Simulation summary

Crystal  Space group  Case  Method  Remark  Calculated band gap [eV]  lab value
BeSO4  I-4  -2% uniaxial strain along [110]  HSE06+D3(BJ)  -  9.1  -
BiSbSeTe₂  -  2D sheet, -1% equibiaxial in-plane strain  GGA-PBE  -  0.8  -
tin zirconium titanium oxide (Sn₂ZrTiO₆)  #123  -  GGA-PBEsol  -  1.1  -
In₂KCSb  #99  -  TPSS  -  0.0  -
L12 FePd₃  #221  +2.4% (001) biaxial strain  PW91  -  0.0  unstrained FePd3 (Pm-3m): band gap 0 eV (a metal, no gap)
indium aluminum antimonide (InAlSb₂)  #160  -1% uniaxial deformation along [0001]  PBE0@PBE  -  1.5  -
SnGe₃Si₂N₈  #6  -  HSE06@PBE  -  3.4  -
Cs4PbSnSe6  Cm  -  HSE06@PBE  -  1.9  -
Zr2TiN3  I4/mmm  -  GGA-PBE  -  0.0  -
wurtzite GaP  P63mc  -  HSE  -  2.0  GaP (P63mc): band gap 2.19 eV (nanostructure, film, 10 K, photoluminescence excitation)
potassium sodium silver oxide (KNa₂AgO₂)  #107  -  r²SCAN  -  2.2  -
SnPbSeTe  #156  -  PBEsol0  -  1.0  -
Ge3SSe2  I4/mmm  -  WC  -  0.0  -
SSi₃O₈  #5  -  GGA-PBE  -  4.1  -
Ba2ZnWO6  Fm-3m  +2.4% uniaxial strain along [110], other dimensions held  HSE06@PBE  -  4.8  -
In₂PAs  #156  -1.5% uniaxial deformation along [0001]  HSE06@PBE  -  0.9  -
cobalt hafnium zirconium silicide (Co₆HfZr₂Si₆)  #12  +1.5% [100] uniaxial strain, lateral dimensions fixed  GGA-PBE  -  0.0  -
delta-MoN  P63mc  -1% uniaxial strain along [0001]  r²SCAN  -  0.0  unstrained MoN (P63mc): band gap 0 eV (a metal, no gap)
barium yttrium arsenide (BaYAs)  #139  +2% (110) biaxial strain, out-of-plane dimension fixed  rSCAN  -  0.0  -
Gd2CuO4  I4/mmm  on the lattice of Pr2CuO4  GGA-PBEsol  -  0.0  unstrained Gd2CuO4 (I4/mmm): band gap 1.41 eV (powder, diffuse reflectance)
zinc selenide (ZnSe)  #129  +3% (001) biaxial strain  GW (G0W0@LDA)  -  1.9  unstrained ZnSe (F-43m): band gap 2.7 eV (bulk)
yttrium gadolinium oxide (YGdO₃)  #156  +2% uniaxial deformation along [11̄00]  GGA-PBE  -  3.3  -
CsSb₂Se₄  #2  +3% (001) biaxial strain, out-of-plane dimension fixed  HSEsol  doubtful: the step to a band edge, which was taken from another method's bands, may not hold here  1.5  -
NiSbSe4  P2/m  +0.75% biaxial strain in the (001) plane  GGA-PBEsol  -  0.0  -